compound	space group	case	experimental value	method	remark	result
TiMoN2(11-20) surface	P6_3/mmc	film thickness 4.3 Å	-	PBE	-	density of states N(E) averaged over approximately EF ± 0.2 eV 0.782 states/eV per atom
InTe	C2/m	(110) surface, 8.3 Å film	-	WC	doubtful: it includes the strain energy of another functional's geometry	surface energy σ 0.24 J/m²
NiCuSi	F-43m	-	-	PBEsol	-	a-axis length 5.371 Å; density 6.444 g/cm³; average nearest-neighbor distance 2.326 Å; minimum nearest-neighbour distance 2.326 Å
TiSnPtSe6	Cm	2D slab, 2-layer slab	-	PBE	-	ionisation energy 5.34 eV
t-tellurium	-	-	band gap = 0.33 eV (0 K)	HSE06	-	computed band gap 0.61 eV
SrCu4As2(10-10) surface	R-3m	film thickness 3.6 Å	-	LDA	-	computed band gap 0.00 eV
bcc iron(110) surface	Im-3m	film thickness 10.0 Å	Fe (Im-3m): mean surface energy = 2.1 J/m² (generally measured just below the melting point)	PET-OMat-S (machine-learned potential)	-	surface energy σ 2.58 J/m²
Ag3AuAs4O12	C2	-	-	PBE	-	ω_max(Γ) of the simulation cell 871.8 cm^-1
Ge2N2O(010) surface	Cmc2_1	film thickness 5.8 Å	-	LDA	-	computed min. direct gap 1.472 eV
TiMoAl6(010) surface	C2/m	film thickness 7.6 Å	-	PBE	-	density of states N(E) averaged over approximately EF ± 0.2 eV 0.649 states/eV per atom
body-centered tetragonal zinc oxide(100) surface	-	film thickness 11.0 Å	ZnO (P63mc): ionisation energy = 7.7 eV (hole-blocking layer, quoted as HOMO level)	PBE	-	ionisation energy 5.64 eV
HZO (HfZrO4)	I4_1/a	(110) surface, film thickness 3.6 Å	-	vdW-DF-cx	-	electron affinity χ 2.37 eV
NaCrSe2	R-3m	-	volume = 20.34 Å³/atom (4 K, diffraction)	PET-OMat-S (machine-learned potential)	-	atomic volume 21.1 Å³/atom
KI	Pm-3m	(110) surface, 15.4 Å film	KI (Fm-3m): electron affinity = 1.2 eV	PBEsol+D3	-	electron affinity χ 2.18 eV
δ′-niobium nitride(10-10) surface	-	film thickness 5.2 Å	-	rev-vdW-DF2	-	density of states N(E) averaged over approximately EF ± 0.2 eV 0.800 states/eV per atom
MgCdTe2	P3m1	-	-	HSE06@PBE	-	computed band gap 2.22 eV
Zn6P3Br2Cl	P31m	-	-	PBE+D3(BJ)	-	ω_max(Γ) of the simulation cell 401.9 cm^-1; formation energy referenced to the P3m1 phases of Zn2PBr and Zn2PCl -0.380 meV/atom
vacancy-ordered double perovskite cesium hexachloroplumbate(IV)	Fm-3m	-	-	PW91	doubtful: it includes the strain energy of another functional's geometry	enthalpy of formation -1.43 eV per atom
aluminum antimonide (AlSb)	-	-	formation enthalpy = -12.034 kcal/mol, or -0.26092 eV/atom (298 K)	rSCAN	doubtful: it includes the strain energy of another functional's geometry	enthalpy of formation -0.29 eV per atom
cadmium chloride (CdCl2)	R-3m	2D slab, 4-layer slab	-	PBE+D3(BJ)	-	ionisation energy 7.93 eV
Hf3ZrO8	I-42m	neutral oxygen monovacancy (next to 1 Hf and 1 Zr), 24-atom simulation cell	-	HSE06@PBE	-	computed maximum gap around the Fermi energy 3.519 eV; computed HOMO-LUMO gap 2.084 eV
Sn4Si7Ge	Cm	-	-	GFN1-xTB (tight binding)	-	longitudinal sound speed in the polycrystalline material 5.185 km s⁻¹; transverse elastic wave velocity in the polycrystal 2.620 km s⁻¹; Debye temperature derived from elastic moduli 297.9 K
SiGe	Pm	-	Si0.5Ge0.5 (alloy, amorphous): optical gap = 1.45 eV (film, hydrogenated a-Si,Ge:H, about 50 at.% Ge, glow discharge, Tauc plot)	PBE0	-	computed maximum gap around the Fermi energy 1.673 eV; computed HOMO-LUMO gap 1.673 eV
MgHgSeTe	R3m	(11-20) surface, 6.7 Å film	-	r²SCAN	-	ionisation energy 5.55 eV